Computed values

* monoclinic FeCrSe2F2 (Pm): rev-vdW-DF2 volume 17 Å³ per atom
* hexagonal AuMgP (P63/mmc), pressurized to 8 GPa: PET-OMat-S (machine-learned potential) volume 17 Å³ per atom
* hexagonal lanthanum(III) oxide, +1% (11-20) biaxial strain: PBEsol volume 16 Å³ per atom; vs experimental value: unstrained La2O3 (Ia-3): volume = 18.62 Å³/atom (diffraction)
* rhombohedral strontium hexafluorogermanate (R-3m): HSE06 volume 13 Å³ per atom
* tetragonal Ti4N3 (I4/mmm): r2SCAN volume 11 Å³ per atom
* tetragonal IrTi8 (I4/mmm), pressurized to 12 GPa: PET-OMAD-S (machine-learned potential) volume 15 Å³ per atom
* hexagonal In3ZnRh2Y3 (P-62m): r2SCAN volume 21 Å³ per atom
* monoclinic LiCsTeBr4Cl2 (C2), pressurized to 8 GPa: PBEsol volume 24 Å³ per atom